Hf3SnO8 in Amm2 by GGA-PBE => ΔEf -2.92 eV/atom
Au in C2/m, monoclinic by MS2 => calculated bandgap 0.00 eV [observed: Au (phase not stated): band gap 0 eV (a metal, no gap)]
rhombohedral InSe, uniaxial strain ∥ [11-20]: -1.6% by PBE+D3(BJ) => mean atomic volume 29.1 Å3/atom
RuNiSi₂ in P2₁, monoclinic, uniaxial strain ∥ [010]: +1% by r²SCAN => longest Ni bond length in the first coordination shell 2.883 angstrom, mean lateral strain ε_lat -0.340 %
YInGeSiO7 in P1, +2% biaxial strain in the (001) plane, other dimensions held by PET-OMat-S+D3(BJ) (machine-learned potential) => elastic strain energy 8.973 meV/atom, mean in-plane stress σ∥ (positive = tensile) 5.262 GPa
FeTaS₄ in P-6m2, hexagonal, at 0.5 gigapascals by rev-vdW-DF2 => total magnetic moment per atom 0.23 Bohr magnetons per atom
ordered Ta₀.₅Nb₀.₅N in Cm, monoclinic by PW91 => N(E) within ~0.4 eV of EF 0.394 states/eV per atom
Ba₂ZrTiO₆ in P4/mmm, tetragonal by GGA-PBEsol => mean atomic volume 13.7 Å3/atom
HgGeF₆ in P4/mmm, tetragonal by PBE+D3(BJ) => N(E) within ~0.2 eV of EF 0.108 states/eV per atom
SrBi₂Se₄, free-standing 2D crystal by GGA-PBEsol => E_vac − E_VBM 6.14 eV
ordered CoGe₀.₂₅Si₀.₇₅ in R3, rhombohedral by DFT-LDA => mean atomic volume 10.7 Å3/atom
VCr₃B₃C in Amm2, orthorhombic, (001) plane strained biaxially by +1.6% by r²SCAN => calculated bandgap 0.00 eV
Mg₆S₄SeTe in P3m1, trigonal by PBEsol+D3(BJ) (remark: doubtful: it includes the strain energy of another functional's geometry) => ΔEf -1.29 eV/atom
monoclinic Sr₂ZnWO₆, uniaxial strain ∥ [010]: -0.75% by HSE06@PBE => calculated direct band gap 5.112 eV
BaPbSn₂O₆ in P4/mmm, tetragonal by GW (G0W0@PBE) => calculated direct band gap 3.312 eV
HfSiO₄ in Cmmm, orthorhombic by WC => mean atomic volume 10.1 Å3/atom [observed: HfSiO4 (I41/amd): volume 10.73 Å³/atom (diffraction)]
zinc-blende GaP, at 3 gigapascals by PBE0@PBE => calculated bandgap 2.84 eV [observed: GaP (zinc blende, F-43m) at ambient pressure: band gap 2.26 eV (indirect)]
PbGeTi₂O₆ in P4/mmm, tetragonal by PBE+U => hole conductivity effective mass (directional harmonic mean) 0.439 m_e
LaTi₂TaO₈ in I-4m2, tetragonal by rSCAN => calculated bandgap 2.91 eV
ordered Cd₀.₅Zn₀.₅O in R3m, rhombohedral, (10-10) plane strained biaxially by +1.5% by GGA-PBE => wavenumber of the lowest-lying optical phonon at the Brillouin zone centre (negative if imaginary) 62.91 cm^-1
L10 MnGa in P4/mmm by GGA-PBEsol => total magnetic moment per atom 1.26 Bohr magnetons per atom
ordered In₀.₂Ga₀.₈As in I-4m2, tetragonal by r²SCAN => ΔEf -0.43 eV/atom
ordered Ta₀.₅Nb₀.₅W in P2/m, monoclinic by GGA-PBE (remark: doubtful: it includes the strain energy of another functional's geometry) => ΔEf -0.03 eV/atom
SrAg₄CdO₄ in C2, monoclinic by MACE-MPA-0 (machine-learned potential) => mean atomic volume 19.2 Å3/atom
ScZn2Te3Cl in P-6m2 by r²SCAN => mean atomic volume 24.2 Å3/atom
sphalerite (ZnS), uniaxial strain ∥ [111]: +1% by Stillinger-Weber (force field) => elastic strain energy 0.389 meV/atom, uniaxial stress (+ tensile, − compressive) 0.512 GPa
Cu₃PAs in Pmm2, orthorhombic by PET-OMat-S (machine-learned potential) => K0 86 GPa
ScInBi₂O₆ in R3, rhombohedral by GGA-PBE => calculated bandgap 2.92 eV
GaIn₂B₃Sb₆ in P3m1, trigonal by r²SCAN => N(E) within ~0.4 eV of EF 0.200 states/eV per atom
cubic SrZrO3 in Pm-3m by GGA-PBEsol => ΔEf -3.33 eV/atom [observed: SrZrO3 (Pnma): formation enthalpy -1778.2 kJ/mol (298 K)]
ThReB₄ in Cmmm, orthorhombic, (001) plane strained biaxially by +1% by TPSS => calculated bandgap 0.00 eV
SnHfSiO₆ in P2, monoclinic by DFT-LDA => mean atomic volume 19.6 Å3/atom